BaYPd8B2 (space group P6/mmm), (10-10) surface by r²SCAN => E_surf 1.4 J/m^2
SnBa2Te3 (100) surface (space group C2/c, #15) by r2SCAN+rVV10 (remark: perhaps lowered by a distortion) => E_surf 0.4 J/m^2
Zn3CdO4 (space group Pmn21, #31) by HSE => calculated smallest direct band-gap energy Eg,dir 1.99 eV; vs experiment: Zn3CdO4 (alloy, P63mc): band gap = 2.46 eV (film, near-band-edge luminescence)
Al9Mn3Si (space group P63/mmc, #194) by r²SCAN => compression modulus 116 GPa
AlCdSbS (space group I212121, #24) by HSE => magnetic moment 0.0 μB per atom
CoFe6Ge (space group R-3m, #166) by r2SCAN+rVV10 => average volume per atom 12 Å3/atom
CaHf15Ti16Al16 (space group P-3m1) by r²SCAN => shear modulus of elasticity 75 GPa, Young modulus 183 GPa
Ag2ZnC2O6 (space group R-3, #148), neutral vacant O site, O-rich growth conditions by r²SCAN => E_form 3.6 eV
SnAl8Cd7Sb8Te8 (space group P1, #1) by HSEsol => average volume per atom 31 Å3/atom
AlScMgO4 (10-11) surface (space group R3m, #160) by r²SCAN => E_surf 1.3 J/m^2
Mg2HgZnS4 (space group I-42m) by r2SCAN+rVV10 => D_calc 4.12 g/cm^3, energy above the convex hull of competing phases 46 meV atom⁻¹, cohesive energy 3.40 eV per atom
CdMgO2 (110) surface (space group I-42d, #122) by r²SCAN => ionization energy 5.7 eV
GaAlAsP (space group Pmm2) by r2SCAN+rVV10 => average volume per atom 21 Å3/atom
Ga3Co6Fe (space group R3m, #160) by r²SCAN => formation energy per atom -0.2 eV per atom
MoErF6 (space group P312, #149) by r2SCAN+U => average volume per atom 15 Å3/atom
AlDy2S (space group Cmcm, #63) by r²SCAN (remark: 4f moments left out) => magnetic moment 0.0 μB per atom
InPtSc (space group P-62m, #189) by r2SCAN+rVV10 => shear modulus of elasticity 41 GPa, Young modulus 111 GPa
Ga2CuAsSe2 (space group I-4m2, #119) by r2SCAN+rVV10 => elongation of the equilibrium crystal habit 1, ECS flatness 1.42, Wulff area ratio A_{hkl}/A_total for the dominant form 50 %, average surface energy of the equilibrium crystal shape 0.63 J/m^2, formation energy of a 5 nm nanoparticle -0.393 eV per atom, Wadell sphericity of the Wulff polyhedron 0.90
Y2ZnTe (space group Cmcm) by r²SCAN => D_calc 5.78 g/cm^3, energy above the convex hull of competing phases 23 meV atom⁻¹, cohesive energy 3.97 eV per atom, density of states at the Fermi level 0.63 per eV per atom
CdBa3O (114) surface (space group I4/mcm, #140) by r2SCAN+rVV10 => E_surf 0.6 J/m^2
FeGa2P3O12 (space group C2, #5) by r2SCAN+U => compression modulus 36 GPa
C4H6ON2S2 (space group P-1) by r2SCAN+rVV10 => magnitude of the lattice energy 111.7 kJ mol⁻¹
Rh17V36SiC18 (space group P-6m2, #187) by r²SCAN => formation energy per atom -0.6 eV per atom
defect chalcopyrite zinc gallium sulfide (space group I-4, #82) by r2SCAN+rVV10 => average volume per atom 21 Å3/atom
InZn2Ca (001) surface (space group Pmma, #51) by the study of adsorption in HSE06 (starting from r2SCAN's structures) => H adsorption energy (HSE06) -0.213 eV, adsorption energy E_ads of CO calculated with the HSE06 hybrid functional -0.35 eV, atomic hydrogen adsorption energy minus CO adsorption energy with the HSE06 hybrid functional 0.14 eV
NaPaO3 (space group Pnma) by r2SCAN+rVV10 => compression modulus 92 GPa
orthorhombic dicalcium silicide by derived from HSE06, and from the study of doping limits (r2SCAN, against HSE06's band edges) => energy difference between the n-type and p-type doping limits 1.74 eV
Al7In24BiN32 (space group P1, #1) by r2SCANh => calculated band gap 1.1 eV
Ge38Sb7PI8 (space group R3, #146) by HSEsol => calculated smallest direct band-gap energy Eg,dir 1.81 eV, calculated band gap with SOC 1.66 eV, D_calc 6.17 g/cm^3, energy above the convex hull of competing phases 3 meV atom⁻¹
ZnSbO2Cl (space group P21/m, #11) by a hybrid's calculation of manganese's light (HSE06 ΔSCF on r2SCAN+U's structure, scaled to measurement) => luminescence energy of divalent manganese 1.851 eV
Gd2Sb (110) surface (space group I4/mmm, #139) by r2SCAN+rVV10 => E_surf 1.0 J/m^2
Co4Fe3Ge (space group P4/nmm, #129) by r²SCAN => largest site-resolved magnetic moment 3.13 μ_B, saturation magnetic polarisation Js 1.99 T, abs(P(EF)) 30 %, energy advantage of parallel spin alignment over the best alternative arrangement 104 meV per magnetic atom